SnSiO4 (Immm) was studied in GGA-PBE, where its computed band gap equals 1.94 eV.
Experimentally, SnO (P4/nmm) has an optical gap of 4.2 eV (nanostructure, 1 layer, electron energy-loss onset). A nanosheet of alpha-SnO (layer count 2) was studied in LDA (VWN), where its computed band gap equals 1.06 eV.
In experiments on LiCl (Fm-3m), the band gap is 9.4 eV (NaCl structure). rock-salt LiCl (Fm-3m) was studied in GW (G0W0@PBE), where its computed band gap equals 9.04 eV.
ZrPtS2Se2 (Pm) was studied in PBE0@PBE, where its computed band gap equals 1.65 eV.